Simulation summary

crystal & symmetry & case & method & remark & result & experiment \\
\hline
SnGe2Te3 & I4/mmm, no. 139 & 1.5 GPa & GGA-PBEsol & - & atomic volume 26.8 A^3/atom & - \\
Ag2Ni3Sn2 & C2/m, no. 12 & - & MACE-MPA-0 (machine-learned potential) & - & atomic volume 17.7 A^3/atom & - \\
InAuB2C2 & P-3m1, no. 164 & - & GGA-PBEsol & doubtful: it includes the strain energy of another functional's geometry & formation energy per atom 0.47 eV/atom & - \\
low cristobalite (silicon(IV) oxide) & - & uniaxial strain ∥ [001]: -1.5%, transverse dimensions constant & GGA-PBE & - & strain energy E_s 0.764 meV atom⁻¹; uniaxial normal stress (compression negative) -0.705 GPa & - \\
stannite-type AZTS & - & (110) plane strained biaxially by -0.75% & optB88-vdW & doubtful: the gap is so narrow that the bands may be crossed or inverted & calculated bandgap energy 0.12 eV & - \\
Mn2Ni & P4/nmm, no. 129 & - & GGA-PBEsol & - & volumetric mass density 9.003 g cm⁻³; average nearest-neighbour interatomic distance 2.426 Å; a-axis lattice constant 2.435 Å; c-axis length 10.49 Å; mean first-shell distance ⟨R⟩ for the Mn site 2.529 Å & - \\
L12 MnPd3 & - & - & GGA-PBEsol & - & bulk elastic modulus 180 GPa & - \\
In2Ga2P3Sb & Amm2 & Pm order & PET-OMat-S+D3(BJ) (machine-learned potential) & - & energy per atom referenced to the Amm2 atomic arrangement 4.972 meV atom⁻¹ & - \\
In2Ga6Te3Se5 & P3m1 & at 2 GPa & r²SCAN+D3(BJ) & - & atomic volume 26.3 A^3/atom & - \\
K2OsMoO6 & P4/mmm & - & GGA-PBE & - & volumetric mass density 6.288 g cm⁻³; average nearest-neighbour interatomic distance 2.113 Å; a-axis lattice constant 3.935 Å; c-axis length 7.853 Å; mean distance d_avg of the 6 nearest atoms from the Os site 1.981 Å & - \\
ordered CdS0.5Se0.5 & P4/mmm, no. 123 & (001) plane strained biaxially by -1% & GGA-PBEsol & - & calculated bandgap energy 0.00 eV & - \\
YFe3 & R-3m, no. 166 & (0001) plane strained biaxially by +2% & vdW-DF-cx & - & density of states within about 0.4 eV of the Fermi energy 1.068 states/eV per atom; near-E_F spin polarization -12.90 %; max. atomic spin moment m_s 1.961 μB & unstrained YFe3 (R-3m): ordered moment 1.77 μB (polycrystal, for Fe, 2 K, mean over Fe sites) \\
InGaAlN3 & P3m1, no. 156 & - & GGA-PBE & - & CBM effective mass 0.14 m_e & - \\
AlGaMgO4 & R3m, no. 160 & - & r²SCAN & - & atomic volume 10.3 A^3/atom & - \\
Sr2AuN & Cmcm, no. 63 & - & GGA-PBEsol & - & formation energy per atom -0.66 eV/atom & - \\
ordered Zr0.5Hf0.5O2 & Pmmn, no. 59 & lattice parameters set to ZrTiO4 values & GGA-PBE & doubtful & hole conductivity effective mass (directional harmonic mean) 1.149 m_e & - \\
Zr4Al2CN & P-3m1, no. 164 & - & WC & - & density of states within about 0.4 eV of the Fermi energy 0.376 states/eV per atom & - \\
hexagonal nickel sulphide & - & (0001) plane strained biaxially by -1% & DFT-LDA & - & atomic volume 12.3 A^3/atom & unstrained NiS (P63/mmc): volume 13.60 Å³/atom (diffraction) \\
ordered K0.5Na0.5LiSe & P4mm, no. 99 & (001) plane strained biaxially by -1% & PBE+D3(BJ) & - & atomic volume 21.2 A^3/atom & - \\
ordered Mg0.75Zn0.25O & Cmmm, no. 65 & (001) plane strained biaxially by -2% & GGA-PBEsol & - & a-axis lattice constant 5.851 Å; unit-cell edge length b 8.281 Å; c-axis length 3.027 Å; volumetric mass density 4.581 g cm⁻³; average nearest-neighbour interatomic distance 2.065 Å; shortest Mg nearest-neighbour distance 2.050 Å & - \\
ordered AlP0.4As0.6 & R3m, no. 160 & - & SevenNet-l3i5 (machine-learned potential) & - & bulk elastic modulus 75 GPa & - \\
Ruddlesden-Popper barium orthoplumbate & - & [001]–[110] shear strain: +5.4% & HSE06@PBE & - & calculated smallest valence-to-conduction band gap at the same k-point 2.809 eV & - \\
ordered Ba0.75Sr0.25O & Pm-3m, no. 221 & uniaxial strain ε = +1.5% along [001] & optB88-vdW & - & hole conductivity effective mass (directional harmonic mean) 0.941 m_e; strain energy E_s 1.881 meV atom⁻¹; uniaxial normal stress (compression negative) 1.865 GPa & - \\
Pb3S2Se & P-3m1, no. 164 & uniaxial strain ∥ [0001]: +1.5%, transverse dimensions constant & GGA-PBE & - & frequency of the lowest Γ-point optical mode (negative values denote imaginary frequencies) -27.13 1/cm & - \\